First-principles data

crystal & space group & expt. & method & enthalpy of formation [eV atom⁻¹] \\
\hline
Rb7Na3Er4(IO3)F21 & R3m & - & r²SCAN+rVV10 & -3.38 \\
K$_6$NaCaSc(CN$_2$)$_6$ & P2/m & - & r2SCAN & -0.75 \\
WSi$_4$As$_2$P$_4$ & P$\bar{6}$m2 & - & rev-vdW-DF2 & -0.16 \\
CrB-type ZrNi & - & formation enthalpy -97.1 kJ/mol (powder, calorimetry) & PBEsol & -0.48 \\
KTmSe$_2$ & R$\bar{3}$m & - & r²SCAN+rVV10 & -2.05 \\
Sc$_{20}$Zr$_7$N$_{26}$ & R3m & - & PBEsol & -2.05 \\
LiSbS$_2$ & R$\bar{3}$m & - & r2SCAN & -0.73 \\
HgPt$_2$Se$_2$S$_2$ & P2/m & - & r²SCAN+rVV10 & -0.36 \\